DFT results

* AlB2-type VB2 (space group P6/mmm, no. 191): DFT (LDA) bulk elastic modulus 316 GPa; vs experiment: bulk modulus 322 GPa
* Ti2SnC MAX phase (space group P63/mmc): r2SCAN+D4 bulk elastic modulus 149 GPa; vs experiment: bulk modulus 152 GPa (211 MAX phase, hexagonal, powder, 300 K, high-pressure synchrotron XRD in DAC)
* Bi2ZnB2O7 (space group Pba2, no. 32): MS2 bulk elastic modulus 105 GPa
* B2 TiNi (space group Pm-3m): DFT-PBE bulk elastic modulus 160 GPa; vs experiment: bulk modulus 140 GPa (B2)
* Fe2As (space group P4/nmm, no. 129): r2SCAN+rVV10 bulk elastic modulus 111 GPa; vs experiment: bulk modulus 168.6 GPa (high-pressure synchrotron X-ray diffraction)
* KNbO3 (space group Pm-3m, no. 221): r2SCAN+D4 bulk elastic modulus 197 GPa; vs experiment: KNbO3 (orthorhombic, Amm2): bulk modulus 143 GPa (300 K, isothermal, Murnaghan fit up to 12 GPa, X-ray diffraction under pressure)
* CTGS (Ca3Ga3TaSi2O14): PBE0 bulk elastic modulus 109 GPa
* K (space group Im-3m, no. 229): HSEsol bulk elastic modulus 4 GPa; vs experiment: bulk modulus 3.3 GPa (bcc)
* ferroelectric NaNO2: DFT (r2SCAN) bulk elastic modulus 30 GPa; vs experiment: bulk modulus 21.9 GPa (single crystal, X-ray diffraction in a diamond anvil cell)
* LaPdBi (space group F-43m): HSEsol bulk elastic modulus 84 GPa
* CaSnO3 (space group Pnma): DFT (r2SCAN) bulk elastic modulus 166 GPa; vs experiment: bulk modulus 167.2 GPa (powder, ultrasonic interferometry)
* beta-GaS (space group P63/mmc, no. 194): optB88-vdW, Reuss's bound, as under hydrostatic pressure bulk elastic modulus 29 GPa; vs experiment: bulk modulus 37 GPa